DFT results

[HSE06 hybrid DFT] Bi₃Fe₃S₈ [R3̄m]: max. atomic spin moment ms = 3.742 μ_B
[TPSS] A15 V₃Al, Zn substituting for Al, substitution level 1/8: max. atomic spin moment ms = 0.195 μ_B
[DFT (PBE)] 2H-BaMnO₃ [P6₃/mmc], (112̄0) surface, d_slab = 5.8 Å (remark: not the ground state): max. atomic spin moment ms = 2.370 μ_B
[DFT (PBEsol)] Zr3GeO8 [I-42m], Y substituting for Zr (8-fold site), 1 in 6: max. atomic spin moment ms = 0.066 μ_B
[r²SCAN+rVV10] AlBN₂ [Cm], Hg substituting for Al (site 2 of 3), substitution level 1/9: max. atomic spin moment ms = 0.248 μ_B
[DFT (PBE)] CsKMnH₆ [F4̄3m]: max. atomic spin moment ms = 2.823 μ_B
[PW91] Li₂MnO₂ [P3̄m1], (0001) surface, d_slab = 5.2 Å: max. atomic spin moment ms = 4.497 μ_B
[HSE06 hybrid DFT] EuO, (110) film, about 9 Å thick: max. atomic spin moment ms = 6.756 μ_B
[rSCAN] PbFCl-type PrOCl [P4/nmm], (100) surface, d_slab = 4.0 Å: max. atomic spin moment ms = 1.861 μ_B
[DFT-LDA] LiMnPO4 [I-4], (100) surface, 9.7 Å film: max. atomic spin moment ms = 4.560 μ_B
[DFT-LDA] VO2, (100) film, about 11 Å thick, with S for the outermost O (remark: doubtful): max. atomic spin moment ms = 0.688 μ_B
[rev-vdW-DF2] FeCoP₂S₆ [C2]: max. atomic spin moment ms = 2.967 μ_B
[DFT (PBEsol)] FePI [Pmn2₁], neutral Fe on the P site, 24-atom supercell: max. atomic spin moment ms = 2.620 μ_B
[r2SCAN meta-GGA] TiMnIr₂Br₁₂ [C2]: max. atomic spin moment ms = 4.339 μ_B
[DFT (PBEsol)] ordered Al₂Hf₀.₅Ti₀.₅O₅ [Amm2], N substituting for O (next to 2 Al and 2 Hf), x_N = 10% (remark: doubtful: two programs disagree under PBEsol): max. atomic spin moment ms = 0.429 μ_B
[PBE+D3(BJ)] tolbachite (CuCl₂) [C2/m], two-dimensional (2D) nanosheet, layer number N = 1: max. atomic spin moment ms = 0.518 μ_B
[r²SCAN+rVV10] VMoO5 [P4/n], sheet, 2 layers: max. atomic spin moment ms = 0.652 μ_B
[DFT (PBEsol)] 4H-SiC, neutral C vacancy (site 1 of 2), 72-atom supercell: max. atomic spin moment ms = 0.340 μ_B
[HSE06 hybrid DFT] α-Sr₂VO₄, (001) surface, d_slab = 6.3 Å: max. atomic spin moment ms = 0.799 μ_B
[HSE06 hybrid DFT] YS, (001) thin film, ca. 11 Å thick, outermost yttrium exchanged for gadolinium: max. atomic spin moment ms = 6.922 μ_B
[DFT (PBEsol)] HfSnO₄ [Cmmm], N substituting for O (next to 1 Hf and 2 Sn), substitution level 1/16 (remark: doubtful): max. atomic spin moment ms = 0.297 μ_B
[optB88-vdW] CsNiCl₃ [P6₃/mmc]: max. atomic spin moment ms = 1.413 μ_B; vs experiment: ordered moment 1.1 μB (for Ni, neutron diffraction)
[DFT (PBE)] ilmenite-type MnNiO₃, (0001) surface, d_slab = 4.6 Å (remark: not the ground state; doubtful): max. atomic spin moment ms = 2.145 μ_B
[BLYP] ordered V₂CoNiSi₁.₅Ge₀.₅ [Fmm2]: max. atomic spin moment ms = 0.585 μ_B
[PBEsol+U] β-CsCrCl₃, (100) surface, d_slab = 12.4 Å (remark: not the ground state): max. atomic spin moment ms = 3.755 μ_B
[HSE06 hybrid DFT] PbMnCl2I2 [P2/m], sheet, 2 layers: max. atomic spin moment ms = 4.563 μ_B
[r2SCAN meta-GGA] Sc₄AlInN₆ [C2], C substituting for N (site 1 of 3), substitution level 1/24: max. atomic spin moment ms = 0.291 μ_B
[rev-vdW-DF2] TaMo3S5Se3 [P3m1] (remark: doubtful): max. atomic spin moment ms = 0.088 μ_B
[r2SCAN meta-GGA] IrRu2Fe6Ni3 [Cmmm]: max. atomic spin moment ms = 3.085 μ_B
[vdW-DF-cx] Ti3VO8 [Cmmm]: max. atomic spin moment ms = 0.796 μ_B
[TPSS] Cr₂Se₂Te [R3m], two-dimensional (2D) nanosheet, 3-layer: max. atomic spin moment ms = 3.088 μ_B
[DFT (PBEsol)] rock salt RbBr, neutral Rb vacancy, 32-atom supercell: max. atomic spin moment ms = 0.107 μ_B